Simulation summary

Ag<sub>2</sub>LiInBr<sub>2</sub>Cl<sub>4</sub> in P1 (on the lattice of Na2LiInBr2Cl4) was studied in r2SCAN meta-GGA, where its mean NN distance equals 2.611 Å and its average distance from the Ag site to its 6 nearest neighbors equals 2.833 Å.
Within DFT (PBEsol), Sr3Sc2O6 in I4/mmm is found to have an elastic stiffness c13 of 64.77 GPa, an elastic stiffness c33 of 184.8 GPa, an elastic stiffness c44 of 48.08 GPa, a ν<sub>VRH</sub> of 0.296, a polycrystalline longitudinal sound velocity of 6.293 km/s and a transverse wave speed c<sub>T</sub> in a polycrystalline solid of 3.385 km/s.
Within r2SCAN+rVV10, 1T-PdSe2 in P-3m1 (at 1 GPa) is found to have an average DOS within approximately ±0.2 eV of the Fermi level of 0.381 states/eV per atom and an average v<sub>F</sub> of 5.552 10⁵ m/s.
CsLiSeO<sub>4</sub> in F-43m was studied in MACE-MPA-0+D3(BJ) (machine-learned potential), where its polycrystalline longitudinal sound velocity equals 3.801 km/s, its transverse wave speed c<sub>T</sub> in a polycrystalline solid equals 1.990 km/s and its Debye characteristic temperature from elastic data equals 245.9 K.
Within PET-OMAD-S (machine-learned potential), the sodium platinum phosphide Na<sub>2</sub>PtP<sub>2</sub> in Cmcm is found to have an E<sub>f</sub> of -0.4 eV atom⁻¹.
Within DFT (PBEsol), the cesium strontium magnesium sulfide Cs<sub>2</sub>SrMg<sub>2</sub>S<sub>4</sub> in C2/m (-0.8% biaxial strain in the (001) plane) is found to have a calculated minimum direct energy gap of 2.766 eV.
Within DFT-LDA, Ge<sub>3</sub>Pb<sub>5</sub> in P-43m is found to have an E<sub>f</sub> of 0.3 eV atom⁻¹.
the hafnium telluride HfTe in I4<sub>1</sub>md (+2.25% shear strain between [110] and [001]) was studied in HSE12s, where its energy relative to the unstrained structure equals 1.676 meV per atom and its shearing stress (τ) equals 1.171 GPa.
Within MACE-MPA-0 (machine-learned potential), the lanthanum ruthenium antimonide La<sub>3</sub>RuSb in Pm-3m (remark: without LO-TO splitting) is found to have a highest Γ-point phonon frequency of 112 cm⁻¹.
CdGa<sub>4</sub>As<sub>4</sub>Te in R3m was studied in DFT (PBEsol), where its cell volume per atom equals 25 Å^3/atom.
Within HSE06 hybrid DFT, VGeSb in I4mm is found to have a calculated band gap of 0.0 eV.
Within MACE-MPA-0+D3(BJ) (machine-learned potential), the barium niobium oxide BaNb<sub>2</sub>O<sub>6</sub> in C2/m is found to have a cell volume per atom of 16 Å^3/atom. When BaNb2O6 (P21/c) is measured, the volume is 13.86 Å³/atom (diffraction).
monoclinic Cl3IPt in C2/m (-1.2% (001) biaxial strain) was studied in rVV10, where its cell volume per atom equals 25 Å^3/atom.
the barium yttrium zinc selenide BaY<sub>2</sub>ZnSe<sub>5</sub> in I4/mcm (on the lattice of BaLa2ZnSe5) was studied in HSE06 hybrid DFT, where its calculated band gap equals 1.6 eV.
the indium aluminum phosphide In<sub>2</sub>AlP<sub>3</sub> in P6<sub>3</sub>mc was studied in PET-MAD-S 1.6+D3(BJ) (machine-learned potential), where its cell volume per atom equals 24 Å^3/atom.
CaMgSe2 in P4/mmm was studied in PBEsol+D3, where its E<sub>f</sub> equals -1.6 eV atom⁻¹.
Ir3PtRh4 in R-3m was studied in r2SCAN+SOC, where its average DOS within approximately ±0.4 eV of the Fermi level equals 1.234 states/eV per atom and its E<sub>mix</sub> (ref. IrRh and PtRh, both R-3m) equals 22.60 meV per atom.
Within B3PW91, the manganese telluride MnTe in Cmc2<sub>1</sub> is found to have a calculated band gap of 3.2 eV. When MnTe (P63/mmc) is measured, the band gap is 1.27 eV.
Li2SnGeSe2S2 in Fmm2 was studied in AM05, where its conduction-band effective mass equals 0.32 m_0.
Within r2SCAN+SOC, the hafnium nitride Hf<sub>3</sub>N in R-3c is found to have a cell volume per atom of 17 Å^3/atom.
Within DFT (PBEsol), ZrPtZn intermetallic in Cmcm (remark: without LO-TO splitting) is found to have a highest Γ-point phonon frequency of 219 cm⁻¹.
Within DFT (PBEsol), InGa<sub>3</sub>P<sub>3</sub>Sb in P3m1 (on the lattice of InGa3As3Sb) is found to have a wavenumber of the lowest-lying optical phonon at the Brillouin zone centre (negative if imaginary) of 45.17 cm⁻¹.
Within HSE06 hybrid DFT, spinel MgGa2O4 in Fd-3m is found to have a cell volume per atom of 10 Å^3/atom.
Sn2O3 in P21/c (-0.75% biaxial strain in the (001) plane) was studied in r2SCAN meta-GGA, where its maximum distance from Sn to its first-shell neighbors equals 2.225 Å and its strain perpendicular to the (001) plane equals 0.576 %.
HfSc3Co2 in Fmm2 was studied in HSE06 hybrid DFT, where its average DOS within approximately ±0.2 eV of the Fermi level equals 0.705 states/eV per atom.
BaNbNO2 in P4mm was studied in HSE06 hybrid DFT, where its calculated band gap equals 2.7 eV. Experimentally, BaNbNO2 (perovskite, Pm-3m) has a band gap of 1.7 eV.
Within revTPSS, HfTiB4 in P6/mmm is found to have a cell volume per atom of 9 Å^3/atom.
Within DFT (PBEsol), pyrite-type RuS<sub>2</sub> is found to have a cell volume per atom of 14 Å^3/atom. Experiment gives RuS2 (Pa-3) a volume of 14.72 Å³/atom (diffraction).
Within HSE06 hybrid DFT, the zirconium arsenide ZrAs in P6<sub>3</sub>/mmc (started as NiAs type) is found to have a calculated band gap of 0.0 eV.
Within PET-OMat-S (machine-learned potential), the copper mercury gallium sulfide CuHg<sub>2</sub>GaS<sub>4</sub> in I-42m is found to have a wavenumber of the lowest-lying optical phonon at the Brillouin zone centre (negative if imaginary) of 38.17 cm⁻¹.
Within r2SCAN+D3(BJ), SiP in P6<sub>3</sub>mc is found to have a cell volume per atom of 18 Å^3/atom. Experiment gives SiP (Cmc21) a volume of 20.64 Å³/atom (293 K, diffraction).
Within r2SCAN meta-GGA, C40 TaGe<sub>2</sub> is found to have a wavenumber of the lowest-lying optical phonon at the Brillouin zone centre (negative if imaginary) of 82.05 cm⁻¹.